Computed values

PET-OMat-S (machine-learned potential) gives ZrHf₃ in Cmmm a mean atomic volume of 22.6 Å3/atom. r2SCAN+SOC predicts that MnP-type platinum monogermanide ((100) plane strained biaxially by +1.5%) has a mean atomic volume of 16.6 Å3/atom. In the lab, unstrained PtGe (Pnma) shows a volume of 16.14 Å³/atom (diffraction).